| crystal | symmetry | expt. | theory | volume [Å^3/atom] |
|---|---|---|---|---|
| B2 AgY | - | volume = 23.52 Å³/atom (diffraction) | PET-OMat-S (machine-learned potential) | 24.2 |
| LaYAl2O6 | P-3m1 | - | optB88-vdW | 13.0 |
| Cd2ZnS2Se | I-4m2 | - | PBEsol | 23.8 |
| MoReTe4 | P-6m2 | - | rev-vdW-DF2 | 25.5 |